crystal & space group & case & theory & result & expt. \\
\hline
ScSb3Se4Te2 & R3m & +1% biaxial strain in the (0001) plane, other dimensions held & PBE+D3(BJ) & average nearest-neighbor distance 2.865 Å; distance from antimony to the closest atom in its first coordination shell 2.797 Å; maximum first-shell Sb–neighbour separation r_max 3.060 Å & - \\
ordered Ga0.2Al0.8Sb & #8 & - & PET-OMat-S (machine-learned potential) & bulk modulus B 49 GPa & - \\
Al3AsGa3P5 & #1 & - & HSE06@PBE & theoretical smallest valence-to-conduction band gap at the same k-point 2.321 eV & - \\
TiV3O6 & R3 & -0.5% biaxial strain in the (0001) plane & MACE-MPA-0 (machine-learned potential) & mean atomic volume 10.7 Å^3/atom & - \\
Bi2SbScTe6 & #160 & -1.2% biaxial strain in the (0001) plane & PBE+D3(BJ) & orientationally averaged effective hole mass (harmonic average) 0.125 m_0; E_strained − E_unstrained 2.073 meV per atom; average in-plane stress (tensile positive) -0.874 GPa & - \\
Ru3CN2 & Amm2 & - & r2SCAN & enthalpy of formation 0.62 eV per atom & - \\
cubic AlLaO3 & #221 & - & GW (G0W0@PBE) & theoretical energy gap 4.78 eV & AlLaO3 (R-3c): band gap 5.6 eV (single crystal, optical measurement) \\
ordered Ba0.5Ca0.5TiO3 & #123 & -1% uniaxial strain along [001] & PBEsol & unit-cell parameter a 5.554 Å; unit cell dimension c 3.864 Å; ρ_calc 5.144 g/cm3; average nearest-neighbor distance 2.108 Å; distance from titanium to the closest atom in its first coordination shell 1.932 Å; maximum first-shell Ti–neighbour separation r_max 1.964 Å & - \\
CuH2InO2 & #115 & - & PBE & ρ_calc 5.193 g/cm3; average nearest-neighbor distance 1.467 Å; unit-cell parameter a 4.848 Å; unit cell dimension c 2.889 Å; average of the 4 shortest interatomic distances from the In site 2.430 Å & - \\
NbWSe3Te & P3m1 & -1% uniaxial strain along [1-100] & rev-vdW-DF2 & electronic DOS in a window of about ±0.2 eV centered on the Fermi energy 0.546 states/eV per atom; E_strained − E_unstrained 1.050 meV per atom; uniaxial stress σ (positive in tension) -1.417 GPa & - \\
CoNiRuSi6 & #156 & - & PBE & electronic DOS in a window of about ±0.2 eV centered on the Fermi energy 0.382 states/eV per atom & - \\
F6LiVZn & #102 & - & PBE+U & unit-cell parameter a 4.741 Å; unit cell dimension c 9.373 Å & - \\
Cr4NiP & #124 & - & PBE & maximum site-projected spin moment 0.000 μB & - \\
TaW2Mo & P2/m & +2% uniaxial strain along [010], other dimensions held & WC & theoretical energy gap 0.00 eV & - \\
S4SnTi & - & sheet, +3% uniaxial strain along a shortest lattice vector, other dimensions held & MACE-MPA-0 (machine-learned potential) & E_strained − E_unstrained 7.851 meV per atom; uniaxial membrane stress (negative in compression) 2.179 N/m & - \\
C2SiTi & #186 & +3% uniaxial strain along [0001] & LAK & mean atomic volume 12.2 Å^3/atom & - \\